compound	symmetry	system	method	result	experimental value
Hg3ZnSe4	I-42m	-	r²SCAN+rVV10	E_f -0.37 eV per atom	-
rhombohedral diantimony tritelluride	#166	no spin	r2SCAN	D_calc 6.08 g/cm3; E_coh 2.51 eV per atom	Sb2Te3 (R-3m): density 6.57 g/cm³, cohesive energy 2.53 eV per atom (heats of formation)
NbZr3C2N2	#166	-	r2SCAN	E_f -1.41 eV per atom	-
Pt6Ca2B	#225	-	r2SCAN	atomic volume 15.9 A^3/atom	-
layered lithium manganese dioxide	-	-	r2SCAN	E_f -2.19 eV per atom	LiMnO2 (Pmmn): formation enthalpy -839.4 kJ/mol (powder, 300 K)
barium hexafluorophosphate (Ba(PF6)2)	#115	-	r²SCAN+rVV10	E_f -3.16 eV per atom	-
Ba2Mg2P2O11Se	#14	-	r2SCAN	D_calc 4.08 g/cm3; formation energy ΔE_cp relative to the most competing phases 16 meV per atom; E_coh 5.37 eV per atom	-
thulium manganite (TmMnO3)	#185	neutral O vacancy, O-rich	r2SCAN	formation energy E_f 3.93 eV	-
In5PdLa	#123	-	r²SCAN+rVV10	shear modulus G 34 GPa; Young's modulus 88 GPa	-
CuTeSe	#198	-	r²SCAN+rVV10	atomic volume 21.3 A^3/atom	-
silicon monoarsenide (SiAs)	#194	-	r2SCAN	shear modulus G 21 GPa; Young's modulus 50 GPa	-
bismuth diselenide (BiSe2)	#12	-	r²SCAN+D4	atomic volume 28.2 A^3/atom	-
Y2GeAs	#63	-	r2SCAN	atomic volume 23.9 A^3/atom	-
CdLi2GeS4	#31	-	r2SCAN	shallow-donor binding energy in the hydrogenic effective-mass approximation 84.8 meV; orbit radius of a donor electron in the hydrogenic model 11.6 Å; static dielectric constant for point-charge screening 7.4	-
HoRhO3	Pnma	(210) surface	r2SCAN	surface energy σ 2.10 J/m²	-
Mo7AgSe16	#8	-	r²SCAN+rVV10	D_calc 6.69 g/cm3; formation energy ΔE_cp relative to the most competing phases 141 meV per atom; E_coh 4.21 eV per atom	-